Simulation summary

Within r2SCAN, CuSi (001) in Immm is found to have a DFT-r2SCAN H₂O adsorption energy of -0.32 eV. Within r2SCAN, the (110) surface of Rb3CuSi4 in Pmmn is found to have a specific surface energy of 0.27 J m⁻². Within r2SCAN, MgAl3B3O10 in P-1 is found to have an enthalpy of formation of -2.95 eV/atom. KAsF₆ (potassium hexafluoroarsenate) in R3̄ was studied in r2SCAN, where its V/N equals 13.8 A^3/atom. Measurements on KAsF6 (R-3) find a volume of 14.17 Å³/atom (291 K, diffraction). LaAcCoAlO6 in F-43m was studied in r2SCAN, where its V/N equals 11.2 A^3/atom. Within r2SCAN+rVV10, CH₂BPS in P3m1 is found to have a density of 2.04 g cm⁻³ and an energy of cohesion of 4.34 eV/atom. Within r2SCAN+rVV10, Bi23MoAs8Te24 in P1 is found to have a largest atom-resolved magnetic moment of 2.03 μB, a saturation magnetic polarisation J_s of 0.02 T and an energetic preference for ferromagnetism over the lowest-lying alternative ordering of 2 meV per magnetic atom. Li3NbO4 in I-43m was studied in r2SCAN, where its density equals 3.99 g cm⁻³, its energy relative to the most stable decomposition products equals -35 meV atom⁻¹ and its energy of cohesion equals 5.44 eV/atom. TiMnOs2 in Fm-3m was studied in r2SCAN, where its enthalpy of formation equals -0.34 eV/atom. Ce₃CdAlS₇ in P6₃ was studied in r2SCAN (remark: the magnetic order is undecided), where its total magnetic moment per atom equals 0.25 μB per atom. Ti₂TaC₂N in P6₃/mmc was studied in r2SCAN, where its density equals 8.51 g cm⁻³, its energy relative to the most stable decomposition products equals 18 meV atom⁻¹, its energy of cohesion equals 7.46 eV/atom and its N(E_F) equals 0.14 per eV per atom. Within r2SCAN+U, Ba5Co5O13F in Cc is found to have a V/N of 14.3 A^3/atom. Within DD-RSH-CAM with spin-orbit coupling, SrY₂Ga₂O₇ in I4/mmm is found to have a calculated minimum direct energy gap less the fundamental gap with the dielectric-dependent range-separated hybrid DD-RSH-CAM of 0.13 eV. PtBe₃ in I4/mmm was studied in r2SCAN, where its bulk elastic modulus equals 180 GPa. Within r2SCAN, Lu₂IrAl₃ (101̄0) in P6₃/mmc is found to have an E_vac − E_F of 3.42 eV. Within r2SCAN, Ni₆GeAsP in P6̄2c is found to have an enthalpy of formation of -0.35 eV/atom.